## alpha-RuP4 [P21/c]
r2SCAN results
cell volume per atom: 15 A^3/atom
lab value: RuP4 (P-1): volume = 15.44 Å³/atom (diffraction)

## Co5Ge2B [I4/mcm]
r2SCAN results
calculated bandgap: 0.0 eV

## Ni2SiO4 [Fd-3m], temperature: 300
Boltzmann equation in PET-OMat, on a structure that the potential relaxed and DFT didn't results
average phonon broadening relative to mode frequency at 300 K from the BTE with a machine-learning force field: 1.08 %
wave-like tunneling fraction of κ_L at 300 K from the Boltzmann transport equation with a machine learning potential: 1.90 %
fraction of the scattering of heat-carrying phonons arising from four-phonon (4ph) processes at 300 K in a Boltzmann transport calculation with a machine learning interatomic potential (MLIP): 3.3 %
mean free path above which phonons carry half of the heat at 300 K (Boltzmann transport, machine-learned potential): 92.9 nm

## Li2MgMo6CN8 [R3m]
isotropic Eliashberg theory in r²SCAN results
isotropic Migdal–Eliashberg critical temperature: 0.0 K